Computed values

According to PBE, Sc3Cu2Be13 (P6/mmm) has a crystallographic density D$_{x}$ of 3.20 g/cc, an energy above the convex hull of competing phases of 11 meV atom⁻¹, an atomization energy per atom of 3.96 eV per atom and a DOS(E$_{F}$) of 0.36 per eV per atom.
According to HSE06, AlLiS$_{2}$ (P4$_{1}$2$_{1}$2, No. 92) has a heat of formation of -1.4 eV per atom.
According to r²SCAN, CaP (P-62m, No. 189) has a cell volume per atom of 24 Å³/atom.
At the r²SCAN level, elpasolite AlLiK$_{2}$H$_{6}$ (remark: the crystal is unstable) shows a reaction energy for H$_{2}$ evolution of 1.01 eV per molecule.
At the a learned potential (on structures that it relaxed and DFT didn't) level, Li$_{7}$Si$_{2}$O$_{10}$As (Cm, No. 8) (ion: Li, by: vacancy, directions: 1) shows an activation energy for lithium migration by the vacancy mechanism along the most favourable path, from a machine-learned interatomic potential of 0.82 eV.
At the PBE level, Al$_{5}$Rh$_{2}$Ce (Immm, No. 71) shows a cell volume per atom of 18 Å³/atom.
At the r2SCAN with spin-orbit coupling level, BiInCs$_{2}$ (I4$_{1}$cd, No. 110) shows a spin splitting at the top of the valence band with the r2SCAN meta-GGA of 6 meV, a r2SCAN spin splitting at the conduction band minimum of 3 meV and a valley splitting energy at the top of the valence band with the r2SCAN meta-GGA of 0.000 meV.
At the r²SCAN level, Mn$_{3}$MgLi$_{2}$O$_{8}$ (R-3m, No. 166) shows a cell volume per atom of 10 Å³/atom.
At the r²SCAN level, Ga$_{4}$IrRe (F222, No. 22) shows a crystallographic density D$_{x}$ of 12.67 g/cc, an energy above the convex hull of competing phases of 33 meV atom⁻¹ and an atomization energy per atom of 4.62 eV per atom.
According to HSE06, WLu$_{2}$O$_{6}$ (C2/c, No. 15) has a calculated smallest valence-to-conduction band separation at the same k-point of 3.80 eV, a crystallographic density D$_{x}$ of 9.36 g/cc and an energy above the convex hull of competing phases of 30 meV atom⁻¹.
According to r²SCAN, Nb$_{2}$CdLi$_{3}$O$_{4}$ (R-3m, No. 166) has a crystallographic density D$_{x}$ of 5.59 g/cc, an atomization energy per atom of 5.09 eV per atom and a DOS(E$_{F}$) of 0.115 per eV per atom.
At the r²SCAN level, Li$_{3}$AsF$_{6}$ (C2/m, No. 12) shows a cell volume per atom of 11 Å³/atom.
According to r²SCAN, NaK$_{2}$Sb (P6$_{3}$/mmc, No. 194) has a net magnetization of 0.0 Bohr magnetons per atom.
According to HSE06, BiAgSe$_{2}$ (P3m1, No. 156) has a calculated E$_{g}$ of 1.0 eV. Measurements on BiAgSe2 (P-3m1) find a band gap of 0.6 eV (at an unstated temperature).
According to LDA, CoRuP (Pnma) has a calculated E$_{g}$ of 0.0 eV.
According to r2SCAN+rVV10, Nb$_{3}$RbO$_{2}$N$_{4}$ (Cmcm, No. 63) has a bulk modulus B$_{0}$ of 82 GPa.
According to r2SCAN+rVV10, Ni$_{2}$KGeO$_{6}$ (Cmcm, No. 63) (remark: the magnetic order is undecided) has a net magnetization of 0.1 Bohr magnetons per atom.
At the r²SCAN level, Hg$_{4}$OF$_{6}$ (Fd-3m, No. 227) shows a heat of formation of -1.3 eV per atom.
According to r2SCAN+rVV10, PdTeSe (P3m1) has a heat of formation of -0.3 eV per atom.
According to r²SCAN, LiMn2O3 (Immm) has a largest site-resolved magnetic moment of 3.79 Bohr magnetons, a μ_0M_s of 0.00 T, a magnitude of the spin polarisation P at the Fermi energy of 0.0 % and an energy of the lowest non-ferromagnetic order relative to the ferromagnetic state of -35 meV per magnetic atom.
At the r²SCAN level, Co$_{2}$YO$_{4}$ (I4$_{1}$/a, No. 88) shows a heat of formation of -2.1 eV per atom.
According to r²SCAN, LiMnCrF6 (P42nm) has a crystallographic density D$_{x}$ of 3.70 g/cc, an energy above the convex hull of competing phases of 8 meV atom⁻¹ and an atomization energy per atom of 4.58 eV per atom. As measured, LiMnCrF6 (trigonal, P321) has a density of 3.64 g/cm³ (pycnometry).
According to r²SCAN, IrMo$_{2}$B$_{6}$ (Cmcm, No. 63) has a heat of formation of -0.4 eV per atom.
At the r²SCAN level, AlMn$_{3}$C (Pm-3m, No. 221) (no spin) shows a crystallographic density D$_{x}$ of 6.43 g/cc, an atomization energy per atom of 4.01 eV per atom and a DOS(E$_{F}$) of 1.82 per eV per atom.